First-principles data

At the MACE-MPA-0 (machine-learned potential) level, Sn$_{2}$GeSiO$_{8}$ in Cmmm, #65 (uniaxial strain ∥ [001]: -2.4%) shows a total energy per atom referenced to zero strain of 6.142 meV per atom and a stress along the uniaxial loading direction (positive for tension) of -7.788 GPa. At the SevenNet-l3i5 (machine-learned potential) level, Ca$_{2}$In$_{2}$O$_{5}$ in C2/c, #15 shows a G$_{H}$ of 44.23 GPa, a Young's modulus (Voigt–Reuss–Hill average) of 115.8 GPa, an E − E(Ima2) of 86.04 meV per atom, a Voigt-Reuss-Hill Poisson ratio ν$_{VRH}$ of 0.309, a longitudinal wave velocity of the polycrystalline aggregate of 5.624 km/s and a speed of sound (shear waves, polycrystal) of 2.955 km/s. According to PBE+D3(BJ), WTi2ReS8 in No. 187 ((0001) in-plane biaxial strain of +0.8%) has a volume per atom of 17.9 Å^3/atom. According to PET-MAD-S 1.6 (machine-learned potential), Ti$_{2}$TaNbSi$_{8}$ in Cm, #8 has a volume per atom of 14.3 Å^3/atom. At the WC level, Mg6Zn2CN in P4/mmm (+1.6% biaxial strain in the (100) plane) shows a DOS within ~0.2 eV of E$_{F}$ of 0.332 states/eV per atom. At the PET-OMAD-S (machine-learned potential) level, B2 TaRu in Pm-3m shows a volume per atom of 15.5 Å^3/atom. In the lab, TaRu (Pm-3m) shows a volume of 16.19 Å³/atom (diffraction). At the GGA-PBE level, Mn$_{2}$Fe$_{3}$Co$_{3}$ in Pmm2, #25 (uniaxial strain ∥ [100]: +2.4%) (remark: doubtful) shows a DOS within ~0.2 eV of E$_{F}$ of 1.216 states/eV per atom, a spin polarisation in the vicinity of the Fermi level of 18.10 % and a largest local magnetic moment (spin contribution) of 1.752 Bohr magnetons. According to PET-OMAD-S (machine-learned potential), Ge$_{4}$Si$_{3}$C in Pm, #6 has a volume per atom of 18.4 Å^3/atom. At the GGA-PBEsol level, Zn$_{2}$HfSiO$_{6}$ in R3, #146 shows a volume per atom of 10.0 Å^3/atom. According to GGA-PBE, LiMg$_{2}$ in P6$_{3}$/mmc, #194 (uniaxial strain ∥ [0001]: +1%) (remark: doubtful) has a DOS within ~0.2 eV of E$_{F}$ of 0.386 states/eV per atom. According to WC, NbMoN2 in Pmm2 (on the lattice of WMoN2) has a calculated energy band gap of 0.00 eV. According to r2SCAN+rVV10, Ga$_{5}$AlP$_{5}$As in Cm, #8 has a calculated energy band gap of 0.81 eV. At the LDA level, Mg$_{2}$Sb$_{2}$O$_{7}$ in C2/m, #12 shows an electron effective mass of 0.33 m0. According to PET-MAD-S 1.6 (machine-learned potential), δ-titanium nitride (uniaxial strain ∥ [111]: +1.5%, transverse dimensions constant) has a total energy per atom referenced to zero strain of 2.603 meV per atom and a stress along the uniaxial loading direction (positive for tension) of 5.894 GPa. At the GGA-PBEsol level, Pt$_{2}$AuAg in C2/m, #12 (shear strain of +1.12% between the [100] and [010] directions) shows a DOS within ~0.2 eV of E$_{F}$ of 0.490 states/eV per atom, a total energy per atom referenced to zero strain of 0.191 meV per atom and a stress in shear of 0.363 GPa. At the PET-MAD-S 1.6 (machine-learned potential) level, Pt3NiSi4 in Pm (+2% biaxial strain in the (001) plane) shows a total energy per atom referenced to zero strain of 8.378 meV per atom and a ⟨σ$_{∥}$⟩ (tension positive) of 4.431 GPa. According to r²SCAN, Sn2BiNbO6 in P4/mmm has a calculated energy band gap of 0.00 eV. According to GGA-PBEsol, NiAl2 in Fm-3m has a DOS within ~0.2 eV of E$_{F}$ of 0.429 states/eV per atom and an average v$_{F}$ of 8.993 10⁵ m/s. According to LDA, SnSSe in Cc, #9 has a calculated smallest direct gap of 1.342 eV. According to GGA-PBEsol, CdZn$_{4}$S$_{3}$Se$_{2}$ in R3m, #160 has an electron effective mass of 0.12 m0. At the WC level, rutile ruthenium dioxide (remark: doubtful: it includes the strain energy of another functional's geometry) shows an E − E(Pa$\bar{3}$) of -43.95 meV per atom. At the r²SCAN level, Ti$_{6}$CN$_{5}$ in C2/m, #12 (+2% biaxial strain in (100), no Poisson relaxation) shows an average nearest-neighbor distance of 2.126 Å, a shortest bond length from N to its first coordination sphere of 2.139 Å and a longest N bond length in the first coordination shell of 2.217 Å. At the PET-MAD-S 1.6 (machine-learned potential) level, sphalerite-type cadmium telluride (uniaxial strain ∥ [111]: -1.5%) (remark: without LO-TO splitting) shows a top zone-centre optical mode of 136 1/cm. In the lab, unstrained CdTe (F-43m) shows a highest zone-centre phonon of 141 cm⁻¹ (Raman scattering). At the GGA-PBEsol level, HfGeO4 in P-421m (-1.2% biaxial strain in the (001) plane) shows a calculated energy band gap of 2.63 eV. According to GGA-PBEsol, pyrochlore cadmium pyrotantalate ((110) plane strained biaxially by +1.5%) has a volume per atom of 13.0 Å^3/atom. Experimentally, unstrained Cd2Ta2O7 (Fd-3m) has a volume of 12.71 Å³/atom (diffraction). According to r²SCAN, CuCrS2 in R3m (+3% biaxial strain in the (0001) plane, other dimensions held) has a largest local magnetic moment (spin contribution) of 3.114 Bohr magnetons, a total energy per atom referenced to zero strain of 18.02 meV per atom and a ⟨σ$_{∥}$⟩ (tension positive) of 5.723 GPa. In experiments on unstrained CuCrS2 (R3m), the ordered moment is 2.37 μB (for Cr, by neutron diffraction). At the PET-OMAD-S (machine-learned potential) level, ferroelectric orthorhombic hafnium oxide ((001) plane strained biaxially by +0.75%) shows a volume per atom of 11.0 Å^3/atom. Experiment gives unstrained HfO2 (P21/c) a volume of 11.53 Å³/atom (diffraction). At the SevenNet-0 (machine-learned potential) level, BaSrZrHfO$_{6}$ in Pmmm, #47 shows a volume per atom of 14.8 Å^3/atom. According to MACE-MPA-0 (machine-learned potential), TaMoCo$_{6}$ in P4/mmm, #123 ((001) plane strained biaxially by +4.5%) has a total energy per atom referenced to zero strain of 42.67 meV per atom and a ⟨σ$_{∥}$⟩ (tension positive) of 11.13 GPa. At the r²SCAN level, CuCo$_{2}$Te$_{4}$ in Fd$\bar{3}$m, #227 shows a DOS within ~0.4 eV of E$_{F}$ of 0.325 states/eV per atom. According to r²SCAN, SrLaVO$_{4}$ in Aem2, #39 has a calculated E$_{g}$ sampled on the k-grid (possibly larger than the full-zone gap, set to 0 when less than 0.1 eV) of 0.39 eV. According to GGA-PBE, AgCuSn$_{2}$ in Pnnm, #58 (remark: doubtful: it includes the strain energy of another functional's geometry) has a formation energy per atom of 0.04 eV atom⁻¹.